Calculated properties

Q: What does OFR2 give for MnRh2WO8 in Cmmm ((100)-plane biaxial strain: -1.2%)?
A: The net magnetization is 0.26 μB per atom.

Task: estimate the HSE result for FeBi2PbO6 in R3 (R3 ordering, 29% unlike pairs).
Answer: maximum spin magnetic moment on a single atom 4.111 μ_B

Q: What does r²SCAN give for Ti2SiCrC4 in P3m1 (fixed Ti2SiMoC4 cell)?
A: The average nearest-neighbor distance is 1.972 angstrom and the mean bond length between the Cr site and its 4 nearest neighbours is 1.962 angstrom.

Task: estimate the r²SCAN result for Ag2Al in Immm.
Answer: cell volume per atom 16.4 Å³ per atom

Q: What does HSE give for CsGaTe2 in Ama2?
A: The calculated minimum vertical band gap is 2.337 eV and the orientationally averaged effective hole mass (harmonic average) is 0.826 m_0.

Task: estimate the GW (G0W0 from r2SCAN) result for La2STeH2 in P-3m1 (under uniaxial strain of +3% in the [1-100] direction).
Answer: calculated bandgap energy 2.90 eV

Task: estimate the DFT-LDA result for MoSi4C5 in R3m ((0001)-plane biaxial strain: +1%).
Answer: density of states within about 0.2 eV of the Fermi energy 0.133 states/eV per atom

Measurements on C9H11NO3 (P1) at ambient pressure find a volume of 9.32 Å³/atom (173 K, diffraction).
Task: estimate the HSE06+D3(BJ) result for C9H11NO3 in P1 (at 2 GPa) (remark: doubtful: the cell isn't fully relaxed).
Answer: cell volume per atom 8.1 Å³ per atom

Q: What does r²SCAN give for tetragonal CsPbBr3 ((001)-plane biaxial strain: -1.2%)?
A: The electron band mass is 0.25 m_0.

Task: estimate the GGA-PBEsol result for Ba2MnGa2O6 in R-3m.
Answer: orientationally averaged effective hole mass (harmonic average) 0.141 m_0, maximum spin magnetic moment on a single atom 2.822 μ_B, E_MCA (positive: easy axis, negative: easy plane) 0.005 meV/atom, volumetric magnetocrystalline anisotropy Kmc (positive for easy axis, negative for easy plane) 0.051 MJ/m³ and orbital magnetic moment of the most magnetic element -0.018 μ_B

As measured, CoGa3 (P42/mnm) has a volume of 15.60 Å³/atom (diffraction).
Q: What does SOGGA give for CoGa3 in P42/mnm?
A: The cell volume per atom is 14.9 Å³ per atom.

Q: What does GGA-PBEsol give for HfMo2N2 in Immm (remark: without LO-TO splitting)?
A: The top zone-centre optical mode is 593 cm^-1.

Q: What does r²SCAN give for EuCo4P3 in P4/mmm (fixed EuCu4P3 cell)?
A: The density of states within about 0.2 eV of the Fermi energy is 0.926 states/eV per atom, the spin polarization around the Fermi energy is 31.26 %, the polycrystalline shear modulus in the Voigt-Reuss-Hill approximation is 53.52 GPa, the aggregate Young's modulus Y (VRH) is 113.5 GPa, the C11 is 148.4 GPa and the C12 is -20.54 GPa.

Q: What does r²SCAN give for TiMoPt4Ag2 in P-4m2 (fixed TiMoCo4Ag2 cell)?
A: The average nearest-neighbor distance is 2.563 angstrom and the mean bond length between the Pt site and its 12 nearest neighbours is 2.639 angstrom.

Q: What does r2SCAN+D3(BJ) give for AgInP2SeS5 in P1?
A: The electron band mass is 0.33 m_0.

Task: estimate the SOGGA result for TiPtTe4 in P2/m.
Answer: calculated bandgap energy 0.00 eV

Q: What does WC give for Al4CO4 in Cmc21 (applied [010]–[100] shear of +6.75%) (remark: doubtful)?
A: The orientationally averaged effective hole mass (harmonic average) is 4.259 m_0.

Q: What does GGA-PBEsol give for Sc2CoGaGe in C2/m?
A: The cell volume per atom is 16.8 Å³ per atom.

Q: What does GGA-PBEsol give for Mg2HfO4 in C2/m?
A: The electron band mass is 0.50 m_0.

Q: What does HSE03 give for Mn3SnGe2 in P6/mmm?
A: The net magnetization is 1.40 μB per atom.

Task: estimate the PET-OMat-S (machine-learned potential) result for MgCd2Zn3Te6 in Cm (remark: without LO-TO splitting).
Answer: top zone-centre optical mode 257 cm^-1

Task: estimate the MS1 result for IrSn2 in Fm-3m.
Answer: density of states within about 0.2 eV of the Fermi energy 0.411 states/eV per atom and average vF 7.905 10⁵ m/s

Task: estimate the GGA-PBEsol result for ordered Mg0.25Hg0.5Zn0.25Te in P-4m2 (+1% [001] uniaxial strain, lateral dimensions fixed) (remark: doubtful: the gap is so narrow that the bands may be inverted).
Answer: orientationally averaged effective hole mass (harmonic average) 0.079 m_0

Task: estimate the DFT-LDA result for U2PdC2 in I4/mmm.
Answer: cell volume per atom 14.6 Å³ per atom